First-principles data

In experiments on Cu2O (Pn-3m), the volume is 12.97 Å³/atom (diffraction). r²SCAN gives cuprite copper(I) oxide a volume per atom of 12.9 Å3/atom.

PET-OMat-S (machine-learned potential) gives Al1 Ga5 N6 [Cm] a ΔH_f of -0.67 eV per atom.

GGA-PBE gives Au1 In1 Se2 [P3m1] a ΔH_f of -0.27 eV per atom.

PBE+D3(BJ) gives K1 Pb2 [Fd-3m] a ΔH_f of -0.16 eV per atom.